Within vdW-DF-cx, the (010) surface of Sc2Pt3Si2 in Pbam (13.1 Å film) is found to have a density of states within about 0.2 eV of the Fermi level of 0.385 states/eV per atom.
Within PBE, V_Se⁰ in a sheet of NbSe₂ (Se-rich case, periodic cell with 36 atoms) (remark: doubtful: it includes the strain energy of another functional's geometry) is found to have a formation energy of 1.82 eV.
Within HSE06, monoclinic Al₃In₅Ga₂As₄Sb₆ in Pm (remark: doubtful: it includes the strain energy of another functional's geometry) is found to have an energy of mixing from In4GaAs2Sb3 and Al4GaAs2Sb3 in the Cm structure of 4.031 meV/atom.
Within r2SCAN+rVV10, Cr_Mo (site 1 of 3) in monoclinic WMo₃S₂Se₆ in Cm (1 out of 6) (remark: doubtful) is found to have a calculated widest gap near the Fermi level of 0.713 eV and a calculated gap between filled and empty levels of 0.713 eV.
A sheet of 2H β-GaSe (3 layers thick) was studied in PBE+D3(BJ), where its calculated smallest direct gap equals 1.317 eV. In the lab, bulk GaSe (P63/mmc) shows a smallest direct gap of 1.97 eV (powder, diffuse reflectance).
a (010)-oriented monoclinic Cu₂SnS₃ surface (17.1 Å thick film) was studied in PBEsol, where its mean distance to the nearest neighbour equals 2.281 Å, its distance between the film's outermost nuclei equals 15.60 Å and its shortest distance between two atoms equals 2.192 Å.
Mg4AlSb in R-3m was studied in PBEsol, where its lattice constant a equals 4.688 Å and its lattice constant c equals 23.65 Å.
A neutral Si vacancy in CrSi2 in P6422 (27-atom cell) was studied in LDA, where its largest spin moment on one atom equals 0.527 μB.
monoclinic Ru₂Cu₃Al₅ in C2/m was studied in MACE-MPA-0 (machine-learned potential), where its bulk modulus equals 156 GPa.
Within HSE06, monoclinic ZrVS₄ in Pc is found to have a largest spin moment on one atom of 1.347 μB.
N_O (5-fold site) in tetragonal Ti₄O₅ in I4/m (1 out of 20) was studied in r2SCAN, where its substitution energy equals 1.47 eV.
Within PBE, tetragonal Ta₂SiC in P4/mmm is found to have a density of 11.79 g/cm³, a mean distance to the nearest neighbour of 2.415 Å, a mean distance from C to its 6 nearest neighbours of 2.419 Å and a mean distance from Si to its 6 nearest neighbours of 2.419 Å.
V_Hg⁰ in rhombohedral ordered Cd₀.₅Hg₀.₅Te in R3m (28-atom simulation cell) was studied in B3LYP, where its net spin moment of the cell equals 2 μB and its largest spin moment on one atom equals 0.153 μB.
Zr_Nb in hexagonal NbVN₂ in P6̄m2 (11.1% Zr doping) was studied in PBE, where its lattice constant a equals 2.875 Å, its lattice constant c equals 5.540 Å, its mean distance from the doped site to its 6 nearest neighbours equals 2.256 Å and its change in volume per atom equals 0.779 %.
tetragonal Li₄BaP₂ in I4₁/amd was studied in PBEsol, where its lowest optical phonon at the zone centre (negative if imaginary) equals 31.88 cm⁻¹.
Within r2SCAN, As substituting for P in Cs2TiPCl in P-6m2 (1 in 7) is found to have a lattice constant a of 4.319 Å, a lattice constant c of 11.64 Å, a mean distance from the doped site to its 3 nearest neighbours of 2.583 Å and a change in volume per atom of 0.944 %.
A neutral Si vacancy (site 1 of 4) in MoSi4C5 in P3m1 (40-atom cell, from the pure elements) was studied in MACE-MPA-0 (machine-learned potential), where its formation energy equals 5.24 eV.
Within PBEsol, a (110)-oriented cubic RuCoNiAl surface in F4̄3m (6.1 Å thick film) is found to have a magnetic moment of 0.36 μB/atom.
MgGeO₃ ilmenite was studied in r2SCAN, where its volume equals 9.7 Å³/atom. In the lab, it shows a volume of 9.67 Å³/atom (diffraction).
B substituting for C (site 2 of 2) in Pb3C2Ge in P3m1 (25% B) was studied in TPSS, where its density of states within about 0.4 eV of the Fermi level equals 0.244 states/eV per atom.
Within PET-OMat-S+D3(BJ) (machine-learned potential), monoclinic HfCl₄ in P2/c is found to have a formation energy of -2.14 eV/atom. When it is measured, the formation enthalpy is -237 kcal/mol (298 K).
The (0001) surface of La3Sc in P63/mmc (5.7 Å film) was studied in PBE, where its work function equals 3.41 eV.
Within HSE06, C_N (next to 3 Al and 3 Y) in rhombohedral Y₂ScAlN₄ in R3m (1 out of 16) is found to have a calculated widest gap near the Fermi level of 0.832 eV, a calculated gap between filled and empty levels of 0.832 eV, a net spin moment of the cell of 0.998 μB and a largest spin moment on one atom of 0.310 μB.
trigonal ZnSiN₂ in P3m1 was studied in PET-MAD-S 1.6 (machine-learned potential), where its lowest optical phonon at the zone centre (negative if imaginary) equals 180.6 cm⁻¹.
Within PBEsol, N_O in cubic OsO₃ in Pm3̄m (1 out of 24) is found to have a density of states within about 0.4 eV of the Fermi level of 0.366 states/eV per atom.
Within PET-OMAD-S+D3(BJ) (machine-learned potential), V_Se⁰ (next to 3 Cd and 1 Hg) in trigonal ordered Cd₀.₅Hg₀.₅Se in P3m1 (36-site supercell, all Δμ = 0 relative to the elemental phases) is found to have a formation energy of 2.00 eV.
Within HSE06, a sheet of rhombohedral SnBi₂Se₂Te₂ in R3m (1L nanosheet) (remark: doubtful) is found to have an ionization potential of 4.67 eV.
The (0001) surface of MoAlSi in P3212 (8.8 Å film) was studied in r2SCAN, where its density of states within about 0.2 eV of the Fermi level equals 0.566 states/eV per atom.
a (001)-oriented monoclinic KAgSiO₃ surface in C2/c (10.0 Å thick film) was studied in PBEsol, where its electron affinity equals 1.82 eV.
Within PBE+D3(BJ), monoclinic SnMoS₄ in P2₁/m is found to have a formation energy of -0.57 eV/atom.
Y_Cd in trigonal ordered Cd₀.₅Zn₀.₅O in P3m1 (1 out of 9) was studied in PBE (remark: doubtful: it includes the strain energy of another functional's geometry), where its substitution energy equals -5.58 eV.
Within LDA, Al_Ga⁰ (4-fold site) in trigonal Ga₂AlN₂As in P3m1 (24-atom simulation cell) is found to have a density of states within about 0.4 eV of the Fermi level of 0.172 states/eV per atom.